We ran DFT (PBEsol) on ScTiP (P4/nmm) and found that its volume is 16 Å³ per atom.
We ran SevenNet-l3i5 (machine-learned potential) on Li2YO6I (R-3) and found that its volume is 12 Å³ per atom.
When Sr₂PtCd₃Al₄ (P4̄m2) is calculated with hybrid DFT (HSE06), the volume is 23 Å³ per atom.
We ran PET-OMAD-S (machine-learned potential) on Mg₅Zr₃Ta (Imm2) and found that its volume is 22 Å³ per atom.
We ran DFT (PBEsol) on germanium ditelluride (I4̄2d) and found that its volume is 31 Å³ per atom.
When Zn4SSe2Te (Amm2) is calculated with Stillinger-Weber (force field), the volume is 24 Å³ per atom.
When Sr4Mg2Bi3P (Cm) is calculated with DFT (PBEsol), the volume is 33 Å³ per atom.
When Sc₂Co₃Cu₄ (Fmmm) is calculated with DFT (PBEsol), the volume is 13 Å³ per atom.
We ran PET-OMAD-S (machine-learned potential) on Nb3MoAs6 (Cm) and found that its volume is 18 Å³ per atom.
We ran r²SCAN+D3(BJ) on CdI2-type stannic selenide and found that its volume is 26 Å³ per atom. When SnSe2 (P-3m1) is measured, the volume is 25.74 Å³/atom (diffraction).
We ran r²SCAN+rVV10 on CsScS2 (P63/mmc) and found that its volume is 25 Å³ per atom.
When CdSnSCl₂ (Cmcm) is calculated with r²SCAN+rVV10, the volume is 25 Å³ per atom.
When SrLaCu2Sb2 (P-3m1) is calculated with MACE-MPA-0 (machine-learned potential), the volume is 26 Å³ per atom.
When LiNaPb₂Cl₆ (R3) is calculated with DFT (PBEsol), the volume is 26 Å³ per atom.
When Ti₅Mo (Cmmm) is calculated with hybrid DFT (HSE06), the volume is 17 Å³ per atom.
We ran DFT (PBEsol) on full-Heusler Ba₂AuSb and found that its volume is 33 Å³ per atom.
When RuPd₈ (I4/mmm) is calculated with PET-OMat-S (machine-learned potential), the volume is 15 Å³ per atom.
We ran SevenNet-l3i5 (machine-learned potential) on Hg3S2Se (Cc) and found that its volume is 28 Å³ per atom.
We ran DFT (r2SCAN) on LuCuSrSe₃ (Cmcm) and found that its volume is 24 Å³ per atom.
We ran DFT (r2SCAN) on Cu₂HfS₂Se (C2/m) and found that its volume is 20 Å³ per atom.
We ran DFT (r2SCAN) on Al₃GaSb₂As₂ (Amm2) and found that its volume is 27 Å³ per atom.
When Ca₃MgIn₄ (P4/mmm) is calculated with DFT (PBEsol), the volume is 26 Å³ per atom.
We ran hybrid DFT (HSE06) on AgAuCu₂In₈ (I4/mmm) and found that its volume is 23 Å³ per atom.
When Ag₂CdAlTe₄ (C2) is calculated with r²SCAN+D4, the volume is 32 Å³ per atom.
When La₂Sc₄As₂S (Cm) is calculated with r²SCAN+rVV10, the volume is 24 Å³ per atom.
When RuCu3Ni5 (Imm2) is calculated with DFT (PBEsol), the volume is 11 Å³ per atom.
When HfTaC2 (P4/nmm) is calculated with MACE-MPA-0 (machine-learned potential), the volume is 12 Å³ per atom.
When CsRbRuCl₄Br₂ (I4̄m2) is calculated with DFT (r2SCAN), the volume is 30 Å³ per atom.
We ran DFT (PBEsol) on Y₂Pd₅SiGe (P4mm) and found that its volume is 17 Å³ per atom.
We ran SG4 on Zn2Sn2SiGeO10 (C2) and found that its volume is 13 Å³ per atom.
When Ti₆TaMoCu₄ (I4/mmm) is calculated with EAM (force field) (remark: doubtful: it relaxed to a cell whose proportions differ from the given one's by over 8%), the volume is 16 Å³ per atom.
When W4Os8GaSn3 (I4/mmm) is calculated with DFT (PBEsol), the volume is 15 Å³ per atom.